Relaxed structures from a DFT study of Re on Hf's site in HfSiO4 (I41/amd)

They can include metastable forms and reference structures, such as a clean host or a free molecule. Learned potentials proposed many of the starting structures, and made any amorphous part.

A periodic cell (Hf41O168ReSi42, atomic moments summing to 2.9 μB), relaxed in r2SCAN:
252
Lattice="-13.1625 0 5.9708 -6.5812 -13.1625 0 3.2906 3.2906 14.927" pbc="T T T"
O -4.575 -8.226 0.355
Si -3.296 -4.938 0.742
O -6.58 -12.707 1.16
O -6.582 -10.268 1.164
O -9.868 -12.729 1.827
O -3.298 -6.155 1.825
O -3.293 -3.724 1.826
Si -6.582 -11.502 2.243
Si -6.581 -4.951 2.243
Hf -3.29 -1.646 2.234
O -5.363 -1.651 2.65
O -1.216 -1.638 2.648
O -7.806 -8.228 2.717
O -5.36 -8.228 2.717
O -11.947 -11.514 3.316
O -7.796 -11.499 3.324
O -7.795 -4.954 3.325
O -5.366 -4.955 3.325
Hf -9.874 -11.519 3.731
Hf -9.873 -4.933 3.732
Hf -3.289 -4.933 3.732
Si -6.58 -1.645 3.726
Si -6.583 -8.227 3.819
O -9.878 -9.439 4.143
O -9.878 -7.012 4.143
O -3.288 -7.013 4.143
O -9.87 -2.863 4.146
O -3.288 -2.861 4.142
O -3.29 -0.428 4.143
O -13.176 -9.439 4.809
O -13.176 -7.011 4.81
O -6.581 -2.86 4.809
O -6.581 -0.428 4.806
O 0.001 -0.43 4.809
O -6.584 -9.452 4.851
O -6.584 -7.002 4.85
Hf -13.167 -11.517 5.219
Hf -6.582 -11.534 5.237
Si -9.879 -8.225 5.228
Hf -13.167 -4.928 5.223
Hf -6.58 -4.919 5.237
Si -9.87 -1.644 5.222
Si -3.289 -1.645 5.223
O -17.671 -11.518 5.63
O -15.237 -11.514 5.637
O -11.091 -11.509 5.634
O -8.657 -11.514 5.636
O -11.09 -4.938 5.637
O -8.657 -4.935 5.639
O -4.505 -4.934 5.639
O -2.072 -4.938 5.634
O -15.288 -8.226 6.304
O -11.098 -8.224 6.303
O -8.659 -8.225 6.306
O -4.511 -8.227 6.304
O -11.085 -1.641 6.303
O -8.653 -1.642 6.302
O -4.507 -1.644 6.299
O -2.071 -1.645 6.3
Si -16.459 -11.514 6.712
Si -9.875 -11.513 6.715
Hf -13.174 -8.222 6.702
Si -9.875 -4.935 6.717
Si -3.287 -4.936 6.719
Hf -13.162 -1.626 6.711
Hf -6.58 -1.639 6.716
Hf -6.582 -8.225 6.761
O -13.169 -10.293 7.126
O -6.584 -10.306 7.143
O -13.167 -6.15 7.127
O -6.585 -6.147 7.141
O -13.161 -3.713 7.127
O -6.585 -3.715 7.128
O -6.582 0.436 7.125
O 0.002 0.425 7.13
O -16.462 -10.296 7.794
O -9.873 -10.296 7.794
O -9.873 -6.152 7.796
O -3.29 -6.155 7.794
O -9.873 -3.718 7.795
O -3.287 -3.717 7.793
O -9.874 0.435 7.797
O -3.293 0.432 7.788
Si -13.164 -11.51 8.206
Hf -16.416 -8.226 8.208
Hf -9.877 -8.225 8.212
Hf -3.284 -8.227 8.21
Si -13.162 -4.93 8.206
Si -6.583 -4.927 8.214
Hf -9.871 -1.643 8.206
Hf -3.289 -1.645 8.207
Si 0 1.637 8.216
O -14.372 -8.226 8.614
O -11.948 -8.224 8.616
O -7.798 -8.224 8.629
O -5.369 -8.227 8.629
O -11.945 -1.637 8.618
O -7.798 -1.643 8.618
O -5.368 -1.642 8.616
O -1.21 -1.647 8.617
O -18.53 -11.499 9.295
O -14.382 -11.509 9.283
O -11.948 -11.51 9.284
O -14.379 -4.937 9.285
O -11.945 -4.935 9.287
O -7.8 -4.928 9.29
O -5.364 -4.929 9.284
O -1.218 1.638 9.29
O 1.218 1.638 9.291
Hf -16.453 -11.519 9.702
Si -13.156 -8.226 9.7
Si -6.583 -8.227 9.714
Hf -9.867 -4.934 9.704
Hf -3.288 -4.935 9.709
Si -13.161 -1.645 9.697
Si -6.582 -1.643 9.699
Si 0.005 -1.648 9.699
Hf -3.291 1.646 9.699
O -16.451 -9.44 10.113
O -9.872 -9.439 10.112
O -9.87 -7.009 10.115
O -3.289 -7.023 10.107
O -9.87 -2.86 10.112
O -3.289 -2.85 10.106
O -9.871 -0.428 10.114
O -3.291 -0.422 10.093
O -13.163 -9.442 10.777
O -6.591 -9.449 10.781
O -13.162 -7.009 10.776
O -6.584 -7.009 10.787
O -13.16 -2.862 10.775
O -6.583 -2.857 10.781
O -6.591 -0.422 10.773
O 0.011 -0.429 10.775
Si -16.452 -8.226 11.199
Si -9.868 -8.226 11.196
Si -3.289 -8.242 11.184
Hf -13.159 -4.936 11.191
Hf -6.56 -4.932 11.198
Si -9.868 -1.646 11.194
Si -3.29 -1.631 11.183
Hf -6.58 1.643 11.193
Hf 0.001 1.641 11.198
O -17.67 -11.521 11.608
O -15.237 -11.516 11.603
O -11.08 -4.937 11.607
O -8.645 -4.936 11.609
O -4.503 -4.936 11.573
O -2.076 -4.937 11.572
O -4.507 1.644 11.604
O -2.075 1.643 11.605
O 2.077 1.647 11.605
O -4.515 -8.275 12.25
O -4.516 -1.597 12.248
O -2.064 -1.598 12.248
O -15.235 -8.228 12.275
O -11.086 -8.227 12.273
O -8.652 -8.227 12.276
O -11.086 -1.648 12.272
O -8.653 -1.648 12.274
Hf -13.158 -8.228 12.687
Hf -6.573 -8.227 12.691
Si -9.86 -4.939 12.685
Si -3.289 -4.936 12.681
Hf -13.16 -1.653 12.687
Hf -6.573 -1.645 12.685
Hf -0.007 -1.647 12.684
Si -9.87 1.643 12.686
Si -3.29 1.638 12.687
O -13.16 -10.302 13.099
O -6.585 -10.303 13.101
O -13.155 -6.154 13.092
O -6.547 -6.152 13.108
O -13.155 -3.723 13.093
O -6.547 -3.72 13.105
O -6.586 0.429 13.095
O 0.006 0.428 13.099
O -3.289 -6.233 13.624
O -3.289 -3.639 13.623
O -16.453 -10.302 13.761
O -9.871 -10.305 13.766
O -9.859 -6.153 13.768
O -9.86 -3.724 13.768
O -9.868 0.425 13.765
O -3.29 0.427 13.771
Hf -3.289 -8.191 14.147
Hf -3.289 -1.682 14.146
Hf -9.867 -8.235 14.18
Si -13.155 -4.939 14.174
Si -6.513 -4.936 14.189
Hf -9.866 -1.648 14.179
Si -6.58 1.642 14.178
Si 0.001 1.643 14.179
O -14.372 -8.229 14.589
O -11.941 -8.225 14.589
O -7.795 -8.225 14.595
O -5.361 -8.227 14.589
O -11.941 -1.652 14.589
O -7.795 -1.65 14.594
O -5.361 -1.646 14.588
O -1.218 -1.647 14.587
O -14.373 -4.938 15.247
O -11.937 -4.94 15.251
O -7.75 -4.937 15.264
O -5.299 -4.935 15.284
O -7.796 1.641 15.258
O -5.364 1.638 15.257
O -1.214 1.642 15.261
O 1.216 1.646 15.261
Si -13.156 -8.229 15.671
Si -6.575 -8.225 15.67
Hf -9.871 -4.94 15.659
Si -6.574 -1.649 15.669
Hf -9.87 1.641 15.671
Hf -3.29 1.625 15.667
Re -3.293 -4.936 15.996
O -16.45 -9.451 16.066
O -9.871 -9.45 16.084
O -9.867 -7.012 16.084
O -9.866 -2.869 16.085
O -3.292 -2.896 16.092
O -3.288 -0.457 16.087
O -9.871 -0.436 16.084
O -13.15 -9.449 16.745
O -13.158 -7.014 16.752
O -6.574 -7.007 16.753
O -13.158 -2.863 16.751
O -6.573 -2.866 16.753
O -6.578 -0.436 16.755
Si -9.873 -8.232 17.162
Hf -13.183 -4.938 17.161
Hf -6.626 -4.936 17.165
Si -9.872 -1.651 17.164
Hf -6.58 1.643 17.162
O -11.1 -4.937 17.572
O -8.67 -4.937 17.575
O -8.653 1.643 17.577
O -4.505 1.636 17.574
O -15.226 -8.275 18.22
O -11.088 -8.226 18.244
O -8.655 -1.651 18.244
O -11.088 -1.649 18.245
Hf -13.169 -8.227 18.655
Si -9.893 -4.934 18.654
Si -9.87 1.651 18.658
O -13.197 -6.153 19.075
O -13.197 -3.721 19.074
O -6.574 2.86 19.066
O -9.871 0.431 19.736
O -9.87 2.862 19.742
Si -13.234 -4.936 20.157
O -11.947 -1.648 20.565

A periodic cell (Hf41O168ReSi42, charge +2, atomic moments summing to 1 μB), relaxed in r2SCAN:
252
Lattice="-13.1625 0 5.9708 -6.5812 -13.1625 0 3.2906 3.2906 14.927" pbc="T T T"
O -4.608 -8.226 0.318
Si -3.294 -4.94 0.746
O -6.581 -12.657 1.14
O -6.58 -10.2 1.175
O -9.874 -12.727 1.83
O -3.303 -6.167 1.815
O -3.289 -3.726 1.828
Si -6.581 -4.983 2.249
Hf -3.29 -1.645 2.235
Si -6.581 -11.47 2.25
O -7.735 -8.227 2.522
O -5.429 -8.226 2.522
O -5.37 -1.662 2.645
O -1.212 -1.629 2.645
O -11.945 -11.506 3.32
O -7.803 -11.487 3.308
O -7.803 -4.965 3.308
O -5.36 -4.965 3.309
Hf -9.878 -11.525 3.733
Si -6.582 -8.226 3.714
Hf -9.878 -4.926 3.731
Hf -3.283 -4.927 3.73
Si -6.582 -1.653 3.731
O -9.841 -9.43 4.127
O -9.841 -7.022 4.127
O -3.323 -7.022 4.126
O -9.87 -2.86 4.146
O -3.29 -2.859 4.14
O -3.291 -0.43 4.141
O -13.184 -9.442 4.816
O -6.582 -9.444 4.764
O -13.184 -7.016 4.815
O -6.583 -7.008 4.764
O -6.583 -2.871 4.808
O -6.581 -0.434 4.807
O 0.001 -0.419 4.806
Hf -13.164 -11.524 5.228
Hf -6.58 -11.529 5.228
Si -9.863 -8.226 5.228
Hf -13.164 -4.937 5.225
Hf -6.582 -4.924 5.227
Si -9.873 -1.644 5.227
Si -3.29 -1.645 5.225
O -17.684 -11.505 5.647
O -15.245 -11.518 5.632
O -11.086 -11.507 5.633
O -8.656 -11.515 5.631
O -11.086 -4.947 5.632
O -8.655 -4.938 5.631
O -4.507 -4.938 5.629
O -2.076 -4.943 5.628
O -15.312 -8.226 6.323
O -11.091 -8.226 6.289
O -8.644 -8.225 6.299
O -4.521 -8.226 6.298
O -11.094 -1.637 6.303
O -8.656 -1.644 6.306
O -4.508 -1.646 6.303
O -2.074 -1.643 6.304
Si -16.456 -11.514 6.718
Si -9.871 -11.514 6.717
Hf -13.157 -8.227 6.705
Hf -6.581 -8.227 6.731
Si -9.871 -4.937 6.716
Si -3.29 -4.937 6.711
Hf -13.162 -1.652 6.73
Hf -6.581 -1.642 6.722
O -13.171 -10.295 7.128
O -6.58 -10.299 7.117
O -13.17 -6.154 7.126
O -6.574 -6.153 7.118
O -13.163 -3.719 7.13
O -6.575 -3.723 7.13
O -6.58 0.434 7.125
O 0.002 0.433 7.128
O -16.466 -10.285 7.786
O -9.868 -10.296 7.795
O -9.869 -6.155 7.794
O -3.292 -6.152 7.796
O -9.873 -3.719 7.792
O -3.289 -3.724 7.797
O -9.872 0.437 7.801
O -3.29 0.431 7.798
Si -13.162 -11.514 8.209
Si -6.58 -11.513 8.209
Hf -16.391 -8.227 8.227
Hf -9.868 -8.226 8.215
Hf -3.287 -8.229 8.21
Si -13.163 -4.938 8.209
Si -6.577 -4.939 8.21
Hf -9.868 -1.645 8.208
Hf -3.289 -1.642 8.206
O -14.366 -8.225 8.622
O -11.943 -8.224 8.61
O -7.79 -8.225 8.624
O -5.362 -8.223 8.624
O -11.951 -1.629 8.614
O -7.795 -1.643 8.623
O -5.361 -1.648 8.623
O -1.217 -1.648 8.623
O -18.523 -11.487 9.281
O -14.38 -11.51 9.287
O -11.946 -11.515 9.29
O -14.382 -4.943 9.285
O -11.947 -4.936 9.289
O -7.794 -4.942 9.288
O -5.363 -4.942 9.3
O -1.215 1.652 9.289
O 1.218 1.651 9.289
Hf -16.445 -11.526 9.703
Hf -9.872 -11.515 9.701
Si -13.143 -8.225 9.706
Si -6.576 -8.225 9.709
Hf -9.874 -4.935 9.696
Hf -3.29 -4.935 9.688
Si -13.161 -1.639 9.703
Si -6.577 -1.645 9.703
Si 0 -1.647 9.703
O -16.483 -9.43 10.097
O -9.871 -9.44 10.115
O -9.87 -7.009 10.114
O -3.289 -6.997 10.122
O -9.873 -2.861 10.111
O -3.289 -2.877 10.122
O -9.875 -0.429 10.116
O -3.289 -0.433 10.124
O -13.157 -9.442 10.781
O -6.57 -9.439 10.791
O -13.157 -7.008 10.781
O -6.576 -7.009 10.791
O -13.163 -2.856 10.78
O -6.576 -2.862 10.786
O -6.573 -0.432 10.788
O -0.007 -0.434 10.788
Si -16.463 -8.226 11.198
Si -9.872 -8.224 11.197
Si -3.289 -8.216 11.194
Hf -13.157 -4.933 11.196
Hf -6.593 -4.934 11.193
Si -3.29 -1.656 11.191
Si -9.874 -1.648 11.195
Hf -6.578 1.647 11.196
Hf 0.001 1.644 11.193
O -17.668 -11.512 11.603
O -15.238 -11.508 11.604
O -11.082 -4.934 11.61
O -8.645 -4.934 11.611
O -4.505 1.649 11.61
O 2.074 1.639 11.609
O -2.071 1.651 11.61
O -4.509 -4.936 11.655
O -2.074 -4.937 11.658
O -15.242 -8.226 12.267
O -11.085 -8.222 12.281
O -8.655 -8.223 12.278
O -4.494 -8.195 12.295
O -4.494 -1.677 12.293
O -2.086 -1.677 12.293
O -11.088 -1.648 12.279
O -8.655 -1.649 12.274
Si -16.452 -11.514 12.688
Hf -13.159 -8.227 12.689
Hf -6.59 -8.234 12.691
Si -9.864 -4.934 12.687
Si -3.292 -4.936 12.706
Hf -13.162 -1.646 12.693
Hf -6.59 -1.638 12.688
Hf 0.009 -1.638 12.687
Si -3.288 1.663 12.685
O -13.161 -10.301 13.102
O -6.573 -10.3 13.106
O -13.168 -6.154 13.102
O -6.551 -6.157 13.112
O -13.168 -3.719 13.102
O -6.551 -3.715 13.111
O -6.573 0.426 13.104
O -0.007 0.426 13.106
O -16.455 -10.297 13.77
O -9.868 -10.298 13.778
O -9.853 -6.145 13.776
O -9.854 -3.723 13.776
O -9.868 0.432 13.768
O -3.288 0.441 13.768
O -3.291 -6.089 13.899
O -3.292 -3.784 13.899
Hf -3.29 -8.289 14.165
Hf -9.871 -8.225 14.183
Si -13.165 -4.937 14.18
Si -6.534 -4.935 14.171
Hf -9.871 -1.641 14.182
Hf -3.291 -1.583 14.163
Si -6.578 1.645 14.182
Si 0.001 1.644 14.184
O -14.38 -8.225 14.593
O -11.944 -8.224 14.599
O -7.789 -8.226 14.591
O -5.35 -8.214 14.605
O -5.349 -1.658 14.604
O -1.231 -1.658 14.603
O -11.944 -1.648 14.597
O -7.789 -1.647 14.589
O -5.265 -4.936 15.246
O -14.375 -4.937 15.276
O -11.944 -4.937 15.259
O -7.721 -4.937 15.282
O -7.793 1.645 15.265
O -5.359 1.638 15.262
O -1.218 1.639 15.264
O 1.219 1.651 15.263
Si -13.163 -8.226 15.674
Si -6.578 -8.223 15.675
Hf -9.877 -4.936 15.657
Re -3.291 -4.936 15.674
Si -6.578 -1.65 15.673
Hf -9.87 1.642 15.673
Hf -3.29 1.652 15.685
O -16.451 -9.439 16.097
O -9.868 -9.445 16.091
O -9.863 -7.006 16.086
O -3.291 -2.963 16.102
O -9.863 -2.871 16.087
O -3.29 -0.505 16.067
O -9.869 -0.433 16.085
O -6.569 -6.996 16.745
O -6.569 -2.877 16.743
O -13.169 -9.441 16.758
O -13.167 -7.011 16.759
O -13.165 -2.863 16.759
O -6.582 -0.439 16.759
Si -9.869 -8.224 17.166
Hf -13.157 -4.937 17.165
Hf -6.644 -4.936 17.184
Si -9.869 -1.651 17.163
Hf -6.584 1.643 17.163
O -11.101 -4.938 17.576
O -8.673 -4.938 17.584
O -8.655 1.639 17.582
O -4.504 1.629 17.572
O -11.087 -8.224 18.245
O -11.085 -1.651 18.245
O -8.655 -1.658 18.246
O -15.248 -8.196 18.265
Hf -13.153 -8.234 18.659
Si -9.897 -4.939 18.662
Si -9.873 1.627 18.656
O -13.192 -6.157 19.081
O -13.192 -3.716 19.081
O -6.587 2.862 19.072
O -9.873 0.424 19.746
O -9.873 2.849 19.739
Si -13.21 -4.936 20.142
O -11.954 -1.646 20.559

A periodic cell (Hf15O64ReSi16, charge +3), relaxed in HSE06 with forces of up to 0.23 eV/Å left:
96
Lattice="6.5812 -6.5812 5.9708 6.5812 6.5812 5.9708 -6.5812 -6.5812 5.9708" pbc="T T T"
O -1.207 -1.646 2.647
O 1.207 -1.646 2.646
Si 0 -1.646 3.731
Hf 3.288 1.642 3.734
O 3.341 -2.862 4.16
O 3.341 -0.431 4.159
O 0 -2.853 4.815
O 0 -0.439 4.815
Hf 0.002 -4.94 5.228
Si 3.358 -1.646 5.209
O -4.526 -4.912 5.648
O -2.089 -4.933 5.631
O 2.09 -4.933 5.632
O 4.527 -4.912 5.649
O 2.089 1.64 5.632
O 4.528 1.618 5.649
O 2.195 -1.646 6.329
O 4.707 -1.646 6.261
Si -3.299 -4.928 6.716
Si 3.299 -4.928 6.717
Hf 0.002 -1.645 6.687
Re 6.58 -1.646 6.716
Si 3.3 1.636 6.717
Hf 6.58 4.935 6.746
O 0 -6.152 7.115
O 6.582 -6.033 7.103
O 0 -3.714 7.128
O 6.582 2.741 7.103
O 6.582 -3.521 7.17
O 6.582 0.228 7.171
O -3.294 -6.138 7.802
O 3.295 -6.138 7.802
O -3.316 -3.701 7.785
O 3.316 -3.7 7.784
O 3.316 0.407 7.784
O 3.295 2.846 7.801
Hf -3.287 -8.228 8.207
Hf 3.288 -8.228 8.202
Si 0.001 -4.938 8.189
Si 6.581 -4.87 8.223
Si 6.581 1.578 8.223
Hf 3.223 -1.646 8.259
O 5.434 -1.647 8.489
O 7.729 -1.647 8.488
O -1.198 -1.646 8.615
O 1.199 -1.647 8.616
O -1.207 -8.227 8.667
O 1.208 -8.227 8.668
O -1.201 -4.947 9.285
O 1.202 -4.947 9.287
O 5.367 -4.887 9.274
O 7.796 -4.887 9.273
O 5.367 1.595 9.273
O 7.797 1.595 9.273
Si 0 -8.227 9.721
Hf 3.293 -4.939 9.7
Si 0 -1.646 9.702
Si 6.582 -1.646 9.682
Hf 3.293 1.647 9.699
Hf 9.87 1.646 9.704
O 3.241 -9.442 10.131
O 3.241 -7.013 10.13
O 3.302 -2.847 10.118
O 9.862 -2.849 10.117
O 3.302 -0.445 10.118
O 9.861 -0.444 10.117
O 6.581 -2.854 10.736
O 6.581 -0.439 10.736
O 0.001 -2.845 10.788
O 0.001 -0.447 10.788
O 0.001 -9.375 10.915
O 0.001 -7.08 10.915
Hf -0.001 -11.586 11.141
Hf -0.001 -4.869 11.142
Si 3.224 -8.227 11.181
Hf 6.583 -4.934 11.2
Si 3.292 -1.646 11.215
Si 9.871 -1.646 11.213
O 2.055 -4.963 11.618
O 4.492 -4.941 11.601
O 1.875 -8.227 12.233
O 4.387 -8.228 12.302
O 2.068 -1.646 12.276
O 4.506 -1.646 12.289
O 8.657 -1.646 12.287
O 11.095 -1.646 12.274
Si 3.282 -4.946 12.687
Hf 6.583 -1.647 12.687
O 6.581 -6.16 13.099
O 6.581 -3.722 13.086
O 3.265 -6.173 13.755
O 3.287 -3.736 13.772
Hf 3.359 -8.227 14.235
Si 6.582 -4.935 14.16
O 5.38 -4.926 15.256
O 7.783 -4.926 15.257

A periodic cell (Hf15O64ReSi16, charge +2, net moment 1 μB), relaxed in HSE06 with forces of up to 0.18 eV/Å left:
96
Lattice="6.5812 -6.5812 5.9708 6.5812 6.5812 5.9708 -6.5812 -6.5812 5.9708" pbc="T T T"
O -1.206 -1.644 2.647
O 1.207 -1.644 2.647
Si 0 -1.644 3.732
Hf 3.286 1.644 3.734
O 3.317 -2.857 4.155
O 3.316 -0.43 4.154
O 0 -2.85 4.817
O 0 -0.437 4.816
Hf 0.001 -4.932 5.22
Si 3.344 -1.644 5.217
O -4.512 -4.928 5.644
O -2.081 -4.935 5.635
O 2.081 -4.936 5.636
O 4.512 -4.928 5.645
O 2.081 1.648 5.636
O 4.513 1.64 5.645
O 2.154 -1.644 6.319
O 4.621 -1.644 6.279
Si -3.292 -4.934 6.717
Si 3.292 -4.934 6.718
Hf 0.001 -1.642 6.701
Re 6.58 -1.643 6.719
Si 3.292 1.646 6.717
Hf 6.58 4.937 6.734
O 0 -6.154 7.12
O 6.582 -6.072 7.114
O 0 -3.719 7.138
O 6.582 2.784 7.114
O 6.582 -3.605 7.153
O 6.582 0.316 7.155
O -3.289 -6.144 7.799
O 3.289 -6.144 7.8
O -3.296 -3.713 7.79
O 3.296 -3.713 7.79
O 3.297 0.425 7.789
O 3.29 2.856 7.799
Hf -3.293 -8.226 8.214
Hf 3.294 -8.226 8.21
Si 0 -4.943 8.201
Si 6.581 -4.881 8.216
Hf 3.243 -1.643 8.225
Si 6.582 1.593 8.215
O 5.438 -1.645 8.476
O 7.725 -1.645 8.475
O -1.205 -1.644 8.62
O 1.205 -1.644 8.621
O -1.207 -8.224 8.677
O 1.208 -8.224 8.678
O -1.201 -4.963 9.297
O 1.201 -4.963 9.298
O 5.369 -4.908 9.279
O 7.794 -4.909 9.279
O 5.369 1.622 9.279
O 7.794 1.622 9.279
Si 0 -8.225 9.735
Hf 3.295 -4.937 9.702
Si 0 -1.643 9.702
Si 6.582 -1.644 9.671
Hf 3.295 1.649 9.7
Hf 9.868 1.65 9.703
O 3.265 -9.438 10.126
O 3.265 -7.012 10.125
O 3.319 -2.845 10.108
O 9.844 -2.845 10.108
O 3.319 -0.443 10.108
O 9.844 -0.442 10.108
O 6.581 -2.852 10.728
O 6.581 -0.436 10.728
O 0 -2.849 10.784
O 0 -0.439 10.785
O 0 -9.368 10.931
O 0.001 -7.082 10.931
Hf 0 -11.564 11.179
Si 3.237 -8.225 11.189
Hf 0 -4.886 11.181
Hf 6.582 -4.936 11.194
Si 3.3 -1.644 11.204
Si 9.863 -1.644 11.204
O 2.069 -4.941 11.615
O 4.5 -4.933 11.606
O 1.961 -8.225 12.251
O 4.428 -8.225 12.291
O 2.076 -1.644 12.267
O 4.511 -1.643 12.285
O 8.652 -1.643 12.285
O 11.087 -1.644 12.266
Si 3.29 -4.936 12.687
Hf 6.582 -1.645 12.687
O 6.581 -6.149 13.109
O 6.581 -3.714 13.092
O 3.285 -6.156 13.76
O 3.292 -3.725 13.769
Hf 3.338 -8.224 14.198
Si 6.582 -4.925 14.173
O 5.38 -4.906 15.268
O 7.783 -4.906 15.269

A periodic cell (Hf15O64ReSi16, charge +1, net moment 2 μB), relaxed in HSE06 with forces of up to 0.16 eV/Å left:
96
Lattice="6.5812 -6.5812 5.9708 6.5812 6.5812 5.9708 -6.5812 -6.5812 5.9708" pbc="T T T"
O -1.214 -1.647 2.648
O 1.215 -1.647 2.648
Si 0 -1.653 3.719
Hf 3.302 1.649 3.729
O 3.328 -2.857 4.16
O 3.352 -0.433 4.152
O 0 -2.862 4.794
O 0 -0.451 4.814
Hf 0.002 -4.937 5.21
Si 3.373 -1.643 5.227
O -4.511 -4.937 5.636
O -2.083 -4.933 5.628
O 2.083 -4.933 5.629
O 4.511 -4.937 5.637
O 2.078 1.642 5.636
O 4.501 1.664 5.627
O 2.156 -1.638 6.306
O 4.622 -1.64 6.314
Si -3.294 -4.932 6.711
Si 3.294 -4.932 6.712
Hf 0.001 -1.646 6.686
Si 3.294 1.649 6.709
Hf 6.58 4.913 6.716
Re 6.58 -1.751 6.854
O 0 -6.143 7.143
O 6.582 -6.136 7.111
O 0 -3.708 7.087
O 6.582 -3.723 7.133
O 6.582 0.326 7.087
O 6.582 2.794 7.126
O -3.28 -6.142 7.793
O 3.281 -6.142 7.794
O -3.323 -3.708 7.775
O 3.324 -3.707 7.775
O 3.295 0.431 7.784
O 3.298 2.857 7.795
Hf -3.28 -8.227 8.21
Hf 3.281 -8.226 8.206
Si 6.581 -4.96 8.22
Si 0.001 -4.901 8.191
Hf 3.25 -1.641 8.214
Si 6.582 1.56 8.18
O -1.206 -8.285 8.628
O 1.207 -8.285 8.629
O 5.42 -1.662 8.558
O 7.743 -1.662 8.558
O -1.204 -1.644 8.607
O 1.205 -1.644 8.608
O -1.226 -4.83 9.245
O 1.226 -4.83 9.245
O 5.368 -4.948 9.284
O 7.795 -4.948 9.283
O 5.373 1.592 9.267
O 7.79 1.592 9.266
Si 0 -8.152 9.709
Hf 3.279 -4.932 9.696
Si 6.582 -1.657 9.723
Si 0 -1.631 9.695
Hf 3.298 1.653 9.692
Hf 9.865 1.653 9.696
O 3.254 -9.438 10.131
O 3.231 -7.015 10.123
O 3.323 -2.84 10.101
O 9.841 -2.841 10.101
O 3.303 -0.437 10.104
O 9.861 -0.436 10.104
O 0 -6.829 10.566
O 6.581 -2.872 10.762
O 0.001 -2.823 10.787
O 0.001 -0.413 10.762
O 6.581 -0.444 10.767
O 0.001 -9.266 10.94
Hf -0.001 -11.528 11.177
Si 3.209 -8.224 11.198
Hf 0 -4.913 11.159
Hf 6.583 -4.949 11.199
Si 3.296 -1.641 11.196
Si 9.867 -1.641 11.195
O 2.081 -4.918 11.597
O 4.504 -4.939 11.606
O 1.96 -8.221 12.286
O 4.425 -8.219 12.278
O 2.079 -1.643 12.264
O 4.508 -1.639 12.273
O 8.654 -1.64 12.271
O 11.084 -1.643 12.263
Si 3.287 -4.932 12.679
Hf 6.583 -1.654 12.713
O 6.581 -6.156 13.115
O 6.581 -3.734 13.078
O 3.287 -6.15 13.755
O 3.284 -3.726 13.766
Hf 3.332 -8.222 14.189
Si 6.582 -4.925 14.173
O 5.379 -4.893 15.265
O 7.784 -4.894 15.266

A periodic cell (Hf15O64ReSi16, net moment 3 μB), relaxed in HSE06 with forces of up to 0.17 eV/Å left:
96
Lattice="6.5812 -6.5812 5.9708 6.5812 6.5812 5.9708 -6.5812 -6.5812 5.9708" pbc="T T T"
O -1.214 -1.643 2.643
O 1.215 -1.643 2.643
Si 0 -1.642 3.711
Hf 3.295 1.647 3.724
O 3.327 -2.853 4.143
O 3.327 -0.431 4.143
O 0 -2.849 4.795
O 0 -0.436 4.795
Hf 0.001 -4.921 5.226
Si 3.367 -1.642 5.224
O -4.504 -4.937 5.626
O -2.081 -4.927 5.635
O 2.082 -4.927 5.635
O 4.505 -4.937 5.626
O 2.082 1.642 5.635
O 4.505 1.652 5.626
O 2.13 -1.642 6.29
O 4.585 -1.642 6.307
Si -3.299 -4.931 6.707
Si 3.299 -4.931 6.707
Hf 0.001 -1.642 6.681
Si 3.299 1.646 6.707
Hf 6.581 4.94 6.7
O 0 -6.128 7.133
O 6.582 -6.117 7.124
O 0 -3.705 7.105
O 6.582 -3.677 7.14
Re 6.581 -1.643 7.051
O 6.582 0.393 7.14
O 6.582 2.833 7.124
O -3.293 -6.14 7.788
O 3.294 -6.14 7.788
O -3.311 -3.714 7.779
O 3.312 -3.713 7.779
O 3.312 0.429 7.779
O 3.295 2.856 7.788
Hf -3.278 -8.223 8.202
Hf 3.279 -8.223 8.199
Si 0 -4.908 8.196
Si 6.582 -4.918 8.206
Hf 3.252 -1.643 8.2
Si 6.582 1.633 8.206
O -1.21 -8.224 8.593
O 1.211 -8.224 8.594
O -1.204 -1.643 8.602
O 1.204 -1.643 8.602
O 5.369 -1.642 8.677
O 7.794 -1.642 8.677
O -1.222 -4.872 9.254
O 1.223 -4.872 9.254
O 5.371 -4.919 9.285
O 7.792 -4.919 9.285
O 5.371 1.634 9.285
O 7.792 1.634 9.285
Si 0 -8.224 9.701
Hf 3.286 -4.934 9.693
Si 0 -1.642 9.696
Hf 3.285 1.649 9.694
Hf 9.878 1.649 9.695
Si 6.581 -1.643 9.785
O 3.255 -9.434 10.114
O 3.255 -7.013 10.114
O 9.872 -2.85 10.105
O 3.291 -2.85 10.105
O 3.291 -0.435 10.105
O 9.872 -0.434 10.105
O 0 -9.521 10.629
O 0 -6.925 10.626
O 0 -2.851 10.772
O 6.581 -2.865 10.808
O 0 -0.433 10.771
O 6.581 -0.42 10.808
Hf 0 -11.482 11.159
Si 3.215 -8.223 11.195
Hf 0 -4.965 11.158
Hf 6.582 -4.945 11.195
Si 3.288 -1.642 11.188
Si 9.875 -1.642 11.188
O 2.077 -4.929 11.597
O 4.5 -4.939 11.605
O 1.997 -8.223 12.279
O 4.452 -8.223 12.262
O 2.078 -1.642 12.264
O 4.504 -1.642 12.258
O 8.659 -1.642 12.258
O 11.085 -1.642 12.263
Si 3.283 -4.936 12.678
Hf 6.582 -1.643 12.73
O 6.581 -6.161 13.076
O 6.581 -3.739 13.102
O 3.27 -6.152 13.75
O 3.287 -3.726 13.759
Hf 3.329 -8.224 14.172
Si 6.582 -4.957 14.167
O 5.36 -4.992 15.225
O 7.803 -4.992 15.225
